We ran DFT-LDA on argutite (germanium dioxide) and found that its mean atomic volume is 9.1 A^3/atom. When it is measured, the volume is 9.22 Å³/atom (diffraction).

We ran MACE-MPA-0+D3(BJ) (machine-learned potential) on monoclinic magnesium titanate (MgTiO3) (space group C2/m, monoclinic) ((001) in-plane biaxial strain of +1%) and found that its mean atomic volume is 10.7 A^3/atom. Experiment gives unstrained MgTiO3 (R-3) a volume of 10.25 Å³/atom (diffraction).

We ran r2SCAN meta-GGA on orthorhombic NiO4PbRb (space group Pnma, orthorhombic) and found that its maximum atom-resolved spin moment is 1.800 μ_B.

When orthorhombic Ag3Cd3Sn2 (space group Pmm2, orthorhombic) (under +1.5% shear between [001] and [100]) is calculated with PBE+D3, the N(E) within ~0.2 eV of EF is 0.312 states/eV per atom.

When Sn3Ge3N8 (space group C2) is calculated with PET-OMAD-S (machine-learned potential), the bulk modulus is 80 GPa.

We ran DFT (PBEsol) on cubic strontium titanate (space group Pm-3m, cubic) ((111) in-plane biaxial strain of -3%) and found that its mean atomic volume is 11.4 A^3/atom. Experiment gives unstrained SrTiO3 (Pm-3m) a volume of 11.85 Å³/atom (diffraction).

When monoclinic BGaInSb3 (space group Cm, monoclinic) (-1% strain applied along the [010] axis) is calculated with DFT (PBE), the calculated Eg is 0.00 eV.

We ran PET-MAD-S 1.6 (machine-learned potential) on hexagonal Hg3InNa8Pb4 (space group P-6m2, hexagonal) and found that its formation energy is -0.23 eV/atom.

We ran revPBE on Si4Ge3C (space group P-43m) (+3% biaxial strain in the (001) plane) and found that its electronic density of states at the Fermi level N(EF) is 0.076 states/eV per atom, its E(ε) − E(0) is 16.25 meV/atom and its mean in-plane normal stress in the tension-positive convention is 4.408 GPa.

We ran MS2 on ZrWMo4N6 (space group P3m1) and found that its N(E) within ~0.4 eV of EF is 0.405 states/eV per atom.

When cubic Ag3V (space group Pm-3m, cubic) (under uniaxial strain of +1% in the [111] direction, other dimensions fixed) is calculated with PW91, the net spin moment is 0.87 Bohr magnetons per atom.

We ran r2SCAN meta-GGA on tetragonal Hf2LaNaO6 (space group P4/mmm, tetragonal) (remark: doubtful) and found that its direction-averaged hole mass mh (harmonic mean) is 1.607 m_0.

When monoclinic Cd5HgS3Se3 (space group Cm, monoclinic) ((001)-plane biaxial strain: +3%, cell clamped out of plane) is calculated with DFT (PBE), the calculated lowest direct bandgap is 0.300 eV.

We ran DFT (PBEsol) on CuZnSe2 (space group R3m) and found that its N(E) within ~0.2 eV of EF is 0.477 states/eV per atom and its average Fermi velocity is 4.600 10⁵ m/s.

We ran DFT (PBEsol) on tetragonal Co2RhTa (space group P4/mmm, tetragonal) and found that its elastic stiffness c13 is 200.1 GPa, its elastic stiffness c33 is 409.8 GPa and its elastic stiffness c44 is 196.0 GPa.

When B19′ NiTi is calculated with PW91 (remark: doubtful: it includes the strain energy of another functional's geometry), the formation energy is -0.41 eV/atom. Experimentally, NiTi (B2, Pm-3m) has a formation enthalpy of -67.7 kJ/mol, or -0.351 eV/atom (298.15 K, calorimetry).

When orthorhombic HfN4Zr3 (space group Cmmm, orthorhombic) is calculated with r2SCAN meta-GGA, the N(E) within ~0.2 eV of EF is 0.325 states/eV per atom.

We ran PET-OMAD-S (machine-learned potential) on tetragonal HfHg2Se4 (space group I-4, tetragonal) and found that its mean atomic volume is 28.0 A^3/atom.

When orthorhombic As4GeMn3Rb2 (space group C222, orthorhombic) is calculated with DFT (PBE), the maximum atom-resolved spin moment is 3.650 μ_B.

When orthorhombic Ca2I2O (space group Cmmm, orthorhombic) is calculated with DFT (PBE), the formation energy is -1.93 eV/atom.

When alpha-Zr (space group P63/mmc) is calculated with r2SCAN meta-GGA, the mean atomic volume is 23.5 A^3/atom. Experiment gives it a volume of 23.28 Å³/atom (diffraction).

We ran DFT (PBEsol) on L12 GaPt3 and found that its mean atomic volume is 14.7 A^3/atom. Experimentally, GaPt3 (P4/mbm) has a volume of 14.76 Å³/atom (diffraction).

When tetragonal C5NbSi4 (space group I-4m2, tetragonal) (+0.5% strain applied along the [001] axis) is calculated with SevenNet-0 (machine-learned potential), the mean atomic volume is 11.2 A^3/atom.

When trigonal AlBN2 (space group P3m1, trigonal) ((0001) in-plane biaxial strain of +1%) is calculated with DFT-LDA, the electron effective mass m* is 0.50 m_0.